Compound & Space group & System & Method & Remark & Result & experimental value \\
\hline
SrS2 & C2/c & P substituting for S, 1 in 16 & HISS & doubtful & computed maximum gap around the Fermi energy 1.511 eV & SrS2 (C2/c): band gap = 2.47 eV (nanostructure, diffuse reflectance) \\
Ge$_{2}$SiSn(010) surface & Pmc2$_{1}$ & hydrogen-terminated film, 21.3 Å thick & r²SCAN & - & ionisation energy 4.24 eV & - \\
Y2Ge3 & Immm & (001) surface, 4.2 Å film & r²SCAN+SOC & - & surface energy γ 1.80 J/m^2 & - \\
indium phosphide(110) surface & - & d$_{slab}$ = 6.2 Å & Vashishta (force field) & - & surface energy γ 0.60 J/m^2 & surface energy = 0.86 J/m² ((110) face, fracture surface energy) \\
GdInPd$_{6}$Y & P3m1 & - & r²SCAN & - & computed VBM–CBM gap 0.00 eV & - \\
NbReS2Te2 & Imm2 & - & r²SCAN & - & DOS within ~0.4 eV of E$_{F}$ 0.508 states/eV per atom & - \\
BaNb$_{7}$O$_{9}$ & P4/mmm & substitutional chlorine impurity at the oxygen site ($\mathrm{Cl_{O}}$) (site 1 of 4), substituted fraction x = 1/18 & GGA-PBEsol & - & DOS within ~0.4 eV of E$_{F}$ 0.289 states/eV per atom & - \\
Al$_{3}$PtSn$_{2}$Sr$_{3}$ & P$\bar{6}$2m & - & TPSS & doubtful: it includes the strain energy of another functional's geometry & enthalpy of formation -0.55 eV/atom & - \\
Al$_{3}$As$_{3}$InSb(010) surface & Cm & d$_{slab}$ = 10.4 Å & HSE & - & computed direct band gap 1.688 eV & - \\
Nb5W & C2/m & - & PET-MAD-S 1.6 (machine-learned potential) & - & cell volume per atom 17.8 Å^3/atom & - \\
Co$_{5}$Ga$_{6}$ & C2/m & - & GGA-PBEsol & - & DOS within ~0.4 eV of E$_{F}$ 0.526 states/eV per atom & - \\
F$_{6}$FeFr$_{3}$ & Fm$\bar{3}$m & - & GGA-PBEsol & - & softest optical mode frequency at q = 0 (negative if unstable) -60.10 1/cm & - \\
Al$_{4}$CoTi(010) surface & Amm2 & d$_{slab}$ = 9.8 Å & r²SCAN & - & surface energy γ 1.71 J/m^2 & - \\
calcium peroxide(001) surface & Immm & d$_{slab}$ = 6.8 Å & HSE & - & computed direct band gap 3.957 eV & - \\
Ge$_{3}$N$_{4}$O$_{3}$Y$_{2}$ & - & (100) film, ~8 Å thick, indexed on the ordered crystal's axes, outermost N replaced by Sb & HSE & - & ionisation energy 4.42 eV & - \\
Mo$_{2}$NbTe$_{8}$W & P$\bar{6}$m2 & substitutional bismuth impurity at the tellurium site ($\mathrm{Bi_{Te}}$) (site 1 of 4), substituted fraction x = 1/32 & rVV10 & doubtful: the cells may differ in a second way, such as a distortion that only some of them made, so their differences needn't come from the stated change & DOS within ~0.4 eV of E$_{F}$ 0.419 states/eV per atom & - \\